DFT results

CrHfTaC₃ (chromium hafnium tantalum carbide) (space group Imm2, no. 44) by SevenNet-0 (machine-learned potential) => atomic volume 11.0 Å³ per atom
zinc-blende GeC (space group F-43m) by DFT-HSE06 => harmonic mean of the directional hole effective masses 0.330 mₑ
ZrTa₂NiSi₄ (zirconium tantalum nickel silicide) (space group Pm, no. 6) by DFT-r2SCAN => mean nearest-neighbour (NN) distance of tantalum for a coordination number of 8 2.704 Å
ordered YNiCuZn₀.₅Cd₀.₅ (space group Pm, no. 6), (1,1) superlattice by DFT-r2SCAN => atomic volume 17.6 Å³ per atom
orthorhombic ditungsten carbide by MS2 => DOS near EF (about ±0.4 eV) 0.478 states/eV per atom
ordered RbSr₀.₅Ca₀.₅As (space group P4̄m2, no. 115) by DFT (LDA) (remark: doubtful: it includes the strain energy of another functional's geometry) => ΔEf -0.83 eV per atom
Sc₄BC (space group P4̄m2, no. 115), (2,2) superlattice by DFT-PBEsol => DOS near EF (about ±0.4 eV) 1.019 states/eV per atom
Ti-Cr-Co compound Ti₂CrCo (space group P4/mmm, no. 123) by DFT-PBEsol => atomic volume 13.0 Å³ per atom
TaSbRh6 (space group P4/mmm), 1 + 1 superlattice by DFT-PBEsol => B0 258 GPa
Co-Ag-Cu compound CoAgCu₄ (space group C2/m, no. 12), (2,2) superlattice by DFT-r2SCAN (remark: doubtful: it includes the strain energy of another functional's geometry) => ΔEf 0.18 eV per atom
ordered Ba₀.₅Sr₀.₅AuSi (space group P6̄m2, no. 187), (3,3) superlattice by SevenNet-l3i5 (machine-learned potential) => ΔEf -0.62 eV per atom
BaMgCoGa2 (space group P4/mmm) by DFT-PBEsol => ΔEf -0.31 eV per atom
ordered Hf₀.₅Zr₀.₅TiGe (space group P2₁/m, no. 11), (2,2) superlattice by rMS-RPBEl (remark: doubtful: it includes the strain energy of another functional's geometry) => ΔEf -0.75 eV per atom
BSe, sheet, two layers, turned 180°, Se over Se by mBEEF => theoretical smallest direct gap 3.571 eV
silver(III) oxide (space group Fdd2, no. 43) by MACE-MPA-0+D3(BJ) (machine-learned potential) => atomic volume 12.8 Å³ per atom [measured: volume = 12.36 Å³/atom (diffraction)]
VSnO4 (space group P-421m), 2 + 2 superlattice by DFT-r2SCAN (remark: doubtful) => CBM effective mass 5.35 mₑ
CaTlSeBr (space group R3m, no. 160) by DFT (LDA) => harmonic mean of the directional hole effective masses 0.496 mₑ
Ba₂NiPtRu₂Ge₄ (space group P4̄m2, no. 115), (1,1) superlattice by AM05 => theoretical band gap 0.00 eV
V-Cu-Al compound VCuAl (space group P4/nmm, no. 129) by WC => DOS near EF (about ±0.4 eV) 0.588 states/eV per atom
gallium(III) telluride (space group I4₁md, no. 109) by DFT-r2SCAN => atomic volume 35.7 Å³ per atom
Mn-Cr compound MnCr (space group P4/nmm, no. 129), (2,2) superlattice by DFT-r2SCAN => theoretical band gap 0.00 eV
Y₂Co₃RuSi₂Ge₂ (space group Pm, no. 6), (2,2) superlattice by PET-OMat-S (machine-learned potential) => arithmetic mean of the Voigt and Reuss shear moduli 70.69 GPa, Hill Young's modulus EH 180.2 GPa, polycrystalline Poisson's ratio ν (Hill average) 0.275, polycrystalline longitudinal sound velocity 5.748 km s⁻¹, vt (polycrystal) 3.204 km s⁻¹, Debye temperature from elastic wave velocities 422.9 K
Hf-Ga-Sn compound HfGaSn₂ (space group I4/mmm, no. 139) by rSCAN (remark: doubtful: it includes the strain energy of another functional's geometry) => ΔEf -0.04 eV per atom
RbBrCl₂ (space group R3̄m, no. 166) by PBEsol+D3 => CBM effective mass 0.94 mₑ
Ru-Co-Ni compound Ru₃Co₂Ni (space group P3m1, no. 156) by DFT-PBEsol => atomic volume 12.1 Å³ per atom
V-Mo-Ni compound VMoNi₄ (space group Pmmm, no. 47), (1,1) superlattice by DFT-r2SCAN => atomic volume 11.6 Å³ per atom
K₂Ga₂O₂TeS (space group Pmm2, no. 25), (1,1) superlattice by DFT-r2SCAN => mean nearest-neighbour (NN) distance of sulfur for a coordination number of 2 2.323 Å
Ru₂Si (ruthenium silicide) (space group Pnma, no. 62) by MACE-MPA-0 (machine-learned potential) => atomic volume 13.1 Å³ per atom
ordered Y₃Hf₀.₅Ti₀.₅O (space group Pmma, no. 51), (2,2) superlattice by MACE-MPA-0 (machine-learned potential) => B0 77 GPa
ordered Mg₀.₅Cd₀.₅Te₀.₅Se₀.₅ (space group P4/mmm, no. 123), (1,1) superlattice by DFT-PBEsol => DOS near EF (about ±0.4 eV) 0.222 states/eV per atom
Fe-Pt-Au-Cu compound FePtAuCu (space group I4̄m2, no. 119) by DFT-r2SCAN => magnetic moment per atom 0.94 Bohr magnetons per atom
Al6BiSbTe4 (space group P4/nmm), 2 + 2 superlattice by BLYP => DOS near EF (about ±0.4 eV) 0.356 states/eV per atom